Within r²SCAN, RhPd4Pt5 [#123] is found to have a bulk modulus of 226 GPa.

TaNbAu [P21/m] was studied in r²SCAN, where its bulk modulus equals 195 GPa.

Within r²SCAN, Nb2Mn3Ru [#194] is found to have a bulk modulus of 158 GPa.

Ti4AlC2S [#187] was studied in r²SCAN, where its bulk modulus equals 162 GPa.

Cd2ZnPuO6 [#146] was studied in r²SCAN, where its bulk modulus equals 138 GPa.

Within r²SCAN, V4NiPt5 [P4/mmm] is found to have a bulk modulus of 225 GPa.

DyCu4Ag [#216] was studied in r²SCAN, where its bulk modulus equals 122 GPa.

Within r²SCAN, Zr5AgPb3 [P63/mcm] is found to have a bulk modulus of 109 GPa.

Within r²SCAN, SrZn2Al4 [Cmmm] is found to have a bulk modulus of 66 GPa.

Within r²SCAN, BiCuOSe [#129] is found to have a bulk modulus of 86 GPa. In experiments on BiCuOSe (P4/nmm), the bulk modulus is 83 GPa (powder, synchrotron XRD in diamond anvil cell).

Within r²SCAN, Sc5CoCu4 [P4/mmm] is found to have a bulk modulus of 96 GPa.

SrIr2In9 [#191] was studied in r²SCAN, where its bulk modulus equals 69 GPa.